C6H24N4O8 (P-1): theory against experiment

Volume. Calculations give 7.51 Å³/atom with r2SCAN+rVV10. Measurements give 8.08 Å³/atom (296 K, diffraction).